Computed values

With vdW-DF-C09, we obtain for BaSrIrNiO₆ [F4̄3m, cubic] a net magnetic moment of 0.5 μB per atom.
With AM05, we obtain for Co2Si [P-62m] a net magnetic moment of 0.5 μB per atom.
With LDA, we obtain for YMnFeAl₂C [Pmmm, orthorhombic] a net magnetic moment of 0.1 μB per atom.
With r2SCAN, we obtain for Ta₂VCu [P4₂/mmc, tetragonal] a net magnetic moment of 0.3 μB per atom.
Calculations on fct iron platinum with r2SCAN yield a net magnetic moment of 1.8 μB per atom. When it is measured, the net moment is 1.7 μB/atom.
With HSE06, we obtain for CaTi₂Cu₃ [P4/mmm, tetragonal] a net magnetic moment of 0.4 μB per atom.
With WC, we obtain for CeAu₂Al [Fm3̄m, cubic] (same cell size and shape as CeAu₂In) a net magnetic moment of 0.1 μB per atom.
Calculations on B2 TiCo [Pm3̄m, cubic] with PBEsol yield a net magnetic moment of 0.4 μB per atom.
Calculations on MnHgS2 [P3m1] (on the lattice of CdHgS2) with r2SCAN yield a net magnetic moment of 1.2 μB per atom.
Calculations on Mn3Sn2Al [Cmmm] with r2SCAN+rVV10 (remark: not the ground state) yield a net magnetic moment of 1.7 μB per atom.
With PBEsol+SOC, we obtain for Co9Ni2Ir [P-62m] a net magnetic moment of 1.4 μB per atom.
Calculations on gamma′-trinickel aluminide with MS0 yield a net magnetic moment of 0.3 μB per atom. Experiment gives it a saturation moment per atom of 0.0563 μB (magnetization measurement).
Calculations on CuAu-I-type PtMn (biaxially strained by +1.5% in the (110) plane) with SCAN yield a net magnetic moment of 0.0 μB per atom.
With r2SCAN, we obtain for MnTaGaC [P3̄m1, trigonal] a net magnetic moment of 0.6 μB per atom.
With HSE06, we obtain for LuCoPO [P4/nmm] (+1.5% biaxial strain in the (001) plane, other dimensions held) a net magnetic moment of 0.2 μB per atom.
With PBEsol, we obtain for HgMn₃Se₃Te [P3m1, trigonal] (remark: not the ground state) a net magnetic moment of 1.9 μB per atom.
Calculations on FePt₂Ni [P4/mmm, tetragonal] (biaxially strained by +0.5% in the (001) plane) with HSE03 yield a net magnetic moment of 1.4 μB per atom.
With PBEsol+SOC, we obtain for SmAg₂In [I4/mmm, tetragonal] a net magnetic moment of 0.0 μB per atom.
Calculations on RuCoAl [Cmcm] (+0.8% biaxial strain in the (001) plane) with r2SCAN yield a net magnetic moment of 0.9 μB per atom.
With PBEsol, we obtain for CoPt₂ [Immm, orthorhombic] a net magnetic moment of 0.9 μB per atom.
Calculations on Mn₃Pt [Pm3̄m, cubic] with r2SCAN+SOC yield a net magnetic moment of 2.4 μB per atom.
With AM05, we obtain for NbVRh2Pt2Zn2 [C222] a net magnetic moment of 0.1 μB per atom.
With optB88-vdW, we obtain for PbSc₂RuO₆ [R3, rhombohedral] a net magnetic moment of 0.2 μB per atom.
With HISS, we obtain for Fe3GaGe2 [Cmmm] a net magnetic moment of 1.3 μB per atom.